DFT results

Measurements on CTa (Fm-3m) find a = 4.456 Å (rock salt, 300 K, powder XRD). PBEsol predicts that B1 CTa has an a of 4.439 Å.
RPBE gives ordered Ge₂Sn₀.₅Si₀.₅N₄ in I4̄, No. 82 (remark: doubtful: it includes the strain energy of another functional's geometry) an energy of mixing ΔE_mix (reference states: Ge₂SiN₄ and Ge₂SnN₄, both in space group I4̄2d) of 48.61 meV/atom.
PBE gives the (100) facet of tantalum titanium silicide (TaTiSi₂) in Cmmm, No. 65 (10.5 Å thick film) a near-Fermi-level density of states (DOS, window half-width ≈ 0.2 eV) of 0.629 states/eV per atom.
PBE+D3(BJ) gives cesium tin lead chloride (Cs₄SnPbCl₁₂) in P4/mmm, No. 123 (remark: doubtful) an orientationally averaged effective hole mass (harmonic average) of 1.719 m_e.